Simulation summary

r²SCAN gives BAsO3 (space group Cc, no. 9) a mean atomic volume of 13.9 A^3/atom. r²SCAN+D4 predicts that VOBr2 (space group Imm2) has a maximum atomic magnetic moment μ_max of 0.70 μB, a net magnetization of 0.00 T and an energy of the lowest non-ferromagnetic order relative to the ferromagnetic state of -1.7 meV per magnetic atom. r²SCAN predicts that KScF4 (space group Cmcm, no. 63) has a mean atomic volume of 16.5 A^3/atom. When KScF4 (C2/m) is measured, the volume is 16.71 Å³/atom (293 K, diffraction). r²SCAN+rVV10 gives RbScF4 (space group P2_1/m, no. 11) a bulk modulus of 31 GPa. r²SCAN predicts that LaNiIn2 (space group Cmcm, no. 63) has a G of 29 GPa and a Young's modulus of 76 GPa. r²SCAN predicts that TlCdVO4 (space group Cc, no. 9) has a density ρ of 5.69 g/cm3, a signed distance to the hull of all other phases (positive above) of 32 meV atom⁻¹ and a cohesive energy of 4.62 eV atom⁻¹. r²SCAN+rVV10 gives RbSrAs (space group Pnma, no. 62) a theoretical direct band gap of 1.66 eV. r²SCAN+rVV10 predicts that NaOH (space group Amm2, no. 38) has a formation enthalpy of -1.43 eV atom⁻¹. When NaOH (Cmcm) is measured, the formation enthalpy is -425.8 kJ/mol (298 K). r²SCAN gives Li4UZrN4 (space group P-3m1, no. 164) a maximum atomic magnetic moment μ_max of 1.55 μB, a net magnetization of 0.22 T, an absolute DOS spin polarization at EF of 100 % and an energy of the lowest non-ferromagnetic order relative to the ferromagnetic state of 0.0 meV per magnetic atom. r²SCAN+rVV10 gives NaCrAs (space group Pnma) a maximum atomic magnetic moment μ_max of 3.57 μB, a net magnetization of 0.80 T, an absolute DOS spin polarization at EF of 100 % and an energy of the lowest non-ferromagnetic order relative to the ferromagnetic state of 132 meV per magnetic atom. PBE predicts that Cs2PtO2 (space group Cmcm, no. 63) has a theoretical direct band gap of 0.34 eV. r²SCAN gives ScPtZn (space group P6_3/mmc, no. 194) a formation enthalpy of -0.92 eV atom⁻¹. r²SCAN predicts that MnFe2S4 (space group Pc, no. 7) has a net magnetic moment μ of 0.00 μ_B/atom. r²SCAN+rVV10 predicts that CsNi8Bi8 (space group P4/m) has a formation enthalpy of -0.03 eV atom⁻¹. r²SCAN gives NaMnF4 (space group P21/c) (remark: the magnetic order is undecided) a net magnetic moment μ of 0.67 μ_B/atom. HSE06 predicts that SrBCCl (space group Cmce, no. 64) has a theoretical bandgap energy of 1.31 eV. r²SCAN+D4 predicts that Hg3Se2F2 (space group I2_13, no. 199) has a density ρ of 9.02 g/cm3 and a signed distance to the hull of all other phases (positive above) of -43 meV atom⁻¹. r²SCAN+U predicts that RbBaCoF6 (space group F-43m, no. 216) has a density ρ of 4.87 g/cm3 and a signed distance to the hull of all other phases (positive above) of -6 meV atom⁻¹. G₀W₀@r²SCAN predicts that Li2Te (space group P63/mmc) (start: r²SCAN) has a smallest direct quasiparticle gap from G0W0 on top of r2SCAN of 4.24 eV and an energy of the minimum direct gap above Eg in r²SCAN-based G₀W₀ of 0.51 eV. r²SCAN predicts that Mg2Be3Si (space group P6_3/mmc, no. 194) has a net magnetic moment μ of 0.00 μ_B/atom. PBE predicts that Pr4O4Se3 (space group Amm2, no. 38) (remark: 4f levels left out) has a theoretical bandgap energy of 1.38 eV. When it is measured, the band gap is 1.87 eV (diffuse reflectance). r²SCAN+rVV10 predicts that CaMnNH (space group P4/nmm, no. 129) has a net magnetic moment μ of 0.00 μ_B/atom. HSE06 predicts that Zr2IBr3 (space group Pm, no. 6) has a theoretical bandgap energy of 0.38 eV. r²SCAN predicts that NaGdS2 (space group R-3m, no. 166) has a bulk modulus of 48 GPa. r²SCAN predicts that CaZn2F6 (space group Aea2, no. 41) has a density ρ of 4.34 g/cm3 and a cohesive energy of 4.27 eV atom⁻¹. r²SCAN+rVV10 gives Cs2NaI7 (space group I4/mmm, no. 139) a density ρ of 4.08 g/cm3 and a cohesive energy of 2.17 eV atom⁻¹. LDA gives CoRuP (space group Pnma, no. 62) a formation enthalpy of -0.62 eV atom⁻¹. r²SCAN+rVV10 gives Li2CdCl4 (space group Cm, no. 8) a theoretical bandgap energy of 4.56 eV. r²SCAN predicts that Nb5Ga3 (space group I4/mcm, no. 140) has a density ρ of 8.32 g/cm3, a signed distance to the hull of all other phases (positive above) of 10 meV atom⁻¹, a cohesive energy of 5.50 eV atom⁻¹ and a DOS at the Fermi level of 0.52 per eV per atom. r²SCAN+rVV10 predicts that BiPd3O6 (space group Cmmm, no. 65) has a bulk modulus of 193 GPa. r²SCAN gives K4Cu4S5 (space group Cmmm, no. 65) a mean atomic volume of 22.9 A^3/atom. HSE06 gives ZrPtGe (space group Pnma, no. 62) a formation enthalpy of -1.17 eV atom⁻¹.